compound	space group	case	experiment	method	remark	result
GeSc3SbS7	P3m1	-	-	rVV10	-	density 3.434 g/cm³; mean distance to the nearest neighbour 2.607 Å; lattice constant a 3.812 Å; lattice constant c 21.27 Å; mean distance from the Sc site to its 6 nearest neighbours 2.638 Å
trigonal Hf2ZrSSe5	P3m1	(0001) biaxial strain, ε = -1.6%	-	PBE+D3(BJ)	-	strain normal to the (0001) plane 0.599 %
sulvanite-type copper tantalum selenide	-	ε = +2.4% along [111], all other strain components zero	-	PET-OMat-S (machine-learned potential)	-	energy relative to the unstrained cell 2.237 meV/atom; uniaxial stress, positive in tension 1.267 GPa
Sb2Se2Te	R3m	+3% biaxial strain in the (0001) plane	unstrained Sb2Se2Te (R3m): volume = 28.79 Å³/atom (diffraction)	PBE+D3(BJ)	-	volume 29 Å³/atom
hexagonal MoReTe4	P-6m2	-	-	DFT-r2SCAN	-	density of states within about 0.2 eV of the Fermi level 0.314 states/eV per atom; spin polarisation near the Fermi level 79.04 %; largest spin moment on one atom 0.902 μB
cubic PtMn3	Pm-3m	-	-	DFT-PBE	doubtful	mean Fermi velocity 3.481 10⁵ m/s
LaScO3	P3m1	at 12 GPa	LaScO3 (Pnma) at ambient pressure: static permittivity = 30 (298 K)	DFT-PBEsol	-	static permittivity 19
orthorhombic HfTa2ZrSi4	Pmm2	(001) biaxial strain, ε = -1%	-	DFT-r2SCAN	-	volume 17 Å³/atom
Bi2SeTe2	-	isolated sheet	-	DFT-PBEsol	-	lowest optical phonon at the zone centre (negative if imaginary) 38.85 cm⁻¹
CoPdNi	P3m1	-3% biaxial strain in the (11-20) plane	-	DFT-r2SCAN	-	net moment 1.0 μB/atom
orthorhombic TaNb3P4	Pmm2	-	-	PET-MAD-S 1.6 (machine-learned potential)	-	bulk modulus 166 GPa
trigonal Si2SeCTe5	P3m1	-	-	rev-vdW-DF2	-	volume 25 Å³/atom